Within PBEsol, chalcopyrite CdSiAs2 in I-42d is found to have a formation energy from the elements of -0.1 eV/atom. In the lab, it shows a formation enthalpy of -74.5 kJ/mol.
BiNaS₂ in R3̄m, #166 was studied in PBEsol+SOC, where its calculated E_g^dir equals 1.149 eV. Experimentally, BiNaS2 (alloy, Fm-3m) has a band gap of 1.4 eV (nanostructure, optical absorption).
Within HSE06, Cl₆GaIn₂Rb in R3, #146 (remark: without LO-TO splitting) is found to have a top zone-centre optical mode of 283 cm-1.
C₂SiV in R3m, #160 was studied in LDA (remark: doubtful: it includes the strain energy of another functional's geometry), where its formation energy from the elements equals 0.1 eV/atom.